DFT-PBEsol predicts that the (001) surface plane of monoclinic SnRuSe (P2_1/c) (8.8 Å film) has a calculated E_gap of 0.00 eV.
rVV10 predicts that monoclinic TiZr2S4Se2 (Cm) has a unit cell dimension a of 19.03 Å, a unit-cell parameter b of 3.670 Å, a lattice parameter c of 5.916 Å, a crystallographic density Dx of 4.152 g/cm³, an average distance from each atom to its closest neighbor of 2.544 Å and a conventional unit cell angle β of 90.27 deg.
DFT (r2SCAN) predicts that the (10-10) surface plane of hexagonal In3Pt2La3 (P-62m) (20.2 Å film) has an average distance from each atom to its closest neighbor of 3.015 Å, a distance between the top and bottom atomic planes of the slab of 18.97 Å and a shortest interatomic distance of 2.901 Å.
hybrid DFT (HSE06) gives the (010) surface plane of orthorhombic VTiZr3N5 (Imm2) (6.7 Å film) (remark: not the ground state) a density of states N(E) averaged over approximately EF ± 0.2 eV of 0.164 states/eV per atom, a spin polarization ratio near the Fermi energy of -6.67 % and a maximum local spin moment of 2.179 μ_B.
DFT-PBEsol predicts that rhombohedral Pb2Mo6Nb6SiGe (R3) has a density of states N(E) averaged over approximately EF ± 0.4 eV of 0.479 states/eV per atom, a Voigt–Reuss–Hill shear modulus of 101.1 GPa, a polycrystalline Young's modulus (Hill) of 261.6 GPa, an elastic tensor component C11 of 341.6 GPa, an elastic tensor component C12 of 140.4 GPa and an elastic tensor component C13 of 152.5 GPa.
DFT (LDA) gives a (100) film of NbNiAs (about 9 Å thick, with P for the outermost As) an E_vac − EF of 4.79 eV.
DFT (r2SCAN) predicts that the (11-20) surface plane of trigonal Sn2CuAuPd (P3m1) (6.6 Å film) has an E_vac − EF of 4.53 eV.
MACE-MPA-0 (machine-learned potential) gives a neutral W vacancy (next to 8 Al and 4 Cu) in W3MoCu2Al10 (P4/mmm) (32-atom cell, from the pure elements) a formation energy E_f of 1.53 eV.
AM05 gives tetragonal Ni2PdPtFe6 (P4mm) a density of states N(E) averaged over approximately EF ± 0.2 eV of 0.868 states/eV per atom, a spin polarization ratio near the Fermi energy of -62.31 % and a maximum local spin moment of 2.890 μ_B.
WC predicts that the (10-11) surface plane of rhombohedral AlCu6 (R-3m) (11.2 Å film) has an E_vac − EF of 4.33 eV.
DFT-PBEsol predicts that the (100) surface of Sc5CO5 (C2/m) (9.4 Å film) has a density of states N(E) averaged over approximately EF ± 0.2 eV of 0.354 states/eV per atom.
DFT-PBEsol predicts that the (001) surface of VSn (I4/mmm) (7.4 Å film) has a surface energy γ of 0.72 J/m2.
DFT-PBEsol gives neutral antisite antimony on the silicon sublattice in tetragonal Ni9Si2Sb (P4/mmm) (48-atom cell, from the pure elements) a formation energy E_f of 1.68 eV.
hybrid DFT (HSE06) gives the (11-20) surface of HfZrNb2N4 (P3m1) (7.6 Å film) an E_vac − EF of 3.84 eV.
DFT (r2SCAN) gives tetragonal In2Pd12ZrHf (I4/mmm) an E_form of -0.72 eV/atom.
r2SCAN+rVV10 predicts that monoclinic Zn6Pt5Rh (P2/m) has a density of states N(E) averaged over approximately EF ± 0.4 eV of 0.267 states/eV per atom.
rev-vdW-DF2 predicts that gold incorporated on the titanium sublattice in tetragonal dititanium carbide (I4_1/amd) (1 in 16) has a density of states N(E) averaged over approximately EF ± 0.4 eV of 0.685 states/eV per atom.
HSE06+D3(BJ) gives a 2D slab of monoclinic Al3B5N5P3 (Cm) (2 layers) (remark: doubtful: the cell may not be fully relaxed) a conduction band minimum below the vacuum level of 3.86 eV.
DFT-PBEsol predicts that a neutral calcium vacancy (14-fold site) in trigonal Pt3CaB (P-31m) (30-atom cell) has a density of states N(E) averaged over approximately EF ± 0.4 eV of 0.277 states/eV per atom.
DFT-PBEsol predicts that tetragonal AlIn2NAs2 (I-4m2) has a volume per atom of 21.6 A^3/atom.
SG4 predicts that germanium incorporated on the gallium sublattice (9-fold site) in orthorhombic Ga3Co2Ca (Cmcm) (1 in 12) has a density of states N(E) averaged over approximately EF ± 0.4 eV of 0.666 states/eV per atom.
hybrid DFT (HSE06) gives neutral interstitial hydrogen in monoclinic yttrium monocarbide (C2/m) (24-atom cell, C-rich) (remark: doubtful: it includes the strain energy of another functional's geometry) a formation energy E_f of -1.12 eV.
HSEsol gives the (10-10) surface plane of hexagonal AlNiYb (P-62m) (11.4 Å film) (remark: doubtful) a density of states N(E) averaged over approximately EF ± 0.2 eV of 0.506 states/eV per atom.
r2SCAN+SOC predicts that chromium incorporated on the silver sublattice in delafossite silver indium oxide (R-3m) (25% Cr) has a calculated largest energy gap near the Fermi level of 0.351 eV and a calculated energy separation between the highest filled and lowest empty states of 0.000 eV. Measurements on undoped AgInO2 (3-layer polytype, R-3m) find a band gap of 2.05 eV (powder, diffuse reflectance).
DD-RSH-CAM predicts that tin incorporated on the bismuth sublattice in rhombohedral BiCsSe2 (R-3m) (1 in 7) has a calculated largest energy gap near the Fermi level of 0.820 eV, a calculated energy separation between the highest filled and lowest empty states of 0.767 eV, a net magnetic moment of the simulation cell (spin only) of 1 μ_B and a maximum local spin moment of 0.219 μ_B.
PET-OMAD-S (machine-learned potential) predicts that the (11-20) surface plane of rhombohedral ZrCaP2 (R3m) (3.8 Å film) has a surface energy γ of 0.95 J/m2.
DFT-PBEsol gives the (100) surface of Hf4NiGe (I422) (6.5 Å film) a density of states N(E) averaged over approximately EF ± 0.2 eV of 1.026 states/eV per atom.
hybrid DFT (HSE06) predicts that orthorhombic Ga4IrFeY2 (Amm2) (remark: not the ground state; doubtful: it includes the strain energy of another functional's geometry) has an E_form of -0.66 eV/atom.
PET-OMat-S (machine-learned potential) predicts that the (11-20) surface plane of rhombohedral Co3Mn3Si2 (R3m) (3.9 Å film) has a surface energy γ of 2.13 J/m2.
hybrid DFT (HSE06) gives the (110) surface plane of monoclinic InVF3 (C2/m) (11.1 Å film) a magnetic moment per atom of 0.49 μB per atom.
DFT-PBEsol predicts that the (010) surface plane of monoclinic Ge2Si2C (Cm) (3.6 Å film) has a conduction band minimum below the vacuum level of 4.21 eV.
MS-PBEl gives a neutral Mo-on-Te antisite (3-fold site) in BaMo6Te8 (R-3) (30-atom cell, from the pure elements) (remark: doubtful: it includes the strain energy of another functional's geometry) a formation energy E_f of 3.91 eV.